Calculated properties

MgTa2O6 in P42/mnm by SevenNet-0 (machine-learned potential) => cell volume per atom 11.7 Å3/atom [measured: volume 11.38 Å³/atom (diffraction)]
B2 AgMg in Pm-3m by MACE-MPA-0 (machine-learned potential) => arithmetic mean of the Voigt and Reuss shear moduli 23.39 GPa, isotropic Young's modulus in the Voigt–Reuss–Hill (VRH) scheme 61.82 GPa, elastic stiffness c11 70.64 GPa, elastic stiffness c12 51.25 GPa, elastic stiffness c44 41.58 GPa [measured: C11 83.8 GPa (single crystal, 300 K, ultrasonic pulse-echo), C12 59.3 GPa (beta', single crystal, 77 K), C44 48 GPa (B2, single crystal, 298 K)]
SeTeV, two-dimensional crystal, +2% uniaxial strain along a shortest lattice vector by DFT (PBE) => in-plane lateral strain -0.668 %
LiRh in P-6m2, -1% biaxial strain in the (0001) plane by DFT (PBEsol) => cell volume per atom 12.9 Å3/atom
Ni2PI in Pmn21 by SevenNet-l3i5 (machine-learned potential) => incompressibility 73 GPa
6H-BaO3Ti by DFT (PBEsol) (remark: without LO-TO splitting) => highest Γ-point phonon frequency 776 cm^-1 [measured: BaO3Ti (tetragonal perovskite, P4mm): highest zone-centre phonon 520 cm⁻¹ (powder, 300 K, Raman spectroscopy)]
rock-salt NaBr in Fm-3m by PBE0@PBE => calculated minimum direct energy gap 6.106 eV [measured: band gap 7.5 eV (NaCl structure, approximate value)]
S6Se4W5 in Cm by GFN1-xTB (tight binding) => incompressibility 60 GPa